Calculated properties

With GGA-PBE, we obtain for C1 In2 S1 in #160 a V/N of 21.4 Å³/atom.
Calculations on Co1 S4 Sn2 Zn1 in #123 with optB86b-vdW (remark: doubtful) yield a maximum atom-resolved spin moment of 1.315 Bohr magnetons.
Calculations on As1 In3 N1 P1 in #44 with PBEsol+D3(BJ) yield a Debye temperature derived from elastic moduli of 269.8 K.
In experiments on Gd2 O3 (C2/m), the shear modulus is 58.8 GPa (polycrystal, room-temperature moduli extrapolated linearly to zero porosity). In experiments on Gd2 O3 (phase not stated), the Young's modulus is 124 GPa (ceramic, containing about 2% Tb, sintered at 1500 C). Calculations on Gd2 O3 in #115 with r²SCAN yield a polycrystalline shear modulus in the Voigt-Reuss-Hill approximation of 46.76 GPa, a VRH-averaged elastic modulus E of 123.1 GPa, a C11 of 190.7 GPa, a C12 of 95.29 GPa, a C13 of 57.39 GPa and a C33 of 202.0 GPa.
With GGA-PBEsol, we obtain for Mg2SSe in P4/mmm (+0.75% uniaxial strain along [110]) a lowest zone-center optical phonon frequency (negative if imaginary) of 88.62 1/cm.
Measurements on CsPb2Cl5 (I4/mcm) find an optical gap of 4.27 eV (from a direct Tauc plot, at an unstated temperature, by optical absorption, on a thin single-crystal plate). Calculations on tetragonal CsPb2Cl5 (3 GPa) with PBE0 yield a theoretical E_g of 5.36 eV.
With rev-vdW-DF2, we obtain for CrVTe4 in P2/m (+3.6% shear strain between [010] and [001]) a net magnetization of 0.60 μB/atom.
Calculations on Li2BiNbO6 in R3 (+1% biaxial strain in the (10-10) plane) with GGA-PBE yield an energy difference ΔE with respect to the unstrained lattice of 1.358 meV/atom and a direction-averaged in-plane stress σ_ip (positive for tension) of 2.240 GPa.
Calculations on Al1 Cu2 O4 Sc1 in #12 ([010] axis strained uniaxially by +0.5%) with GGA-PBEsol (remark: doubtful) yield an orientationally averaged effective hole mass (harmonic average) of 5.347 m₀.
With r²SCAN, we obtain for Pb5STe4 in I4/mmm (+1.5% biaxial strain in the (001) plane) a V/N of 34.1 Å³/atom.
Calculations on Ge1 Si1 W1 in #8 ([100] axis strained uniaxially by -1.2%) with GGA-PBEsol yield a lattice parameter a of 12.06 Å, a unit-cell edge length b of 4.618 Å, a lattice constant c of 4.624 Å, a density ρ of 11.21 g/cm3, an average nearest-neighbor distance ⟨d_NN⟩ of 2.604 Å and a shortest Ge–X distance (X in the first shell) of 2.616 Å.
With WC, we obtain for a 2D slab of Sb1 Sc1 Se4 Sn1 (remark: doubtful) an EA of 4.16 eV.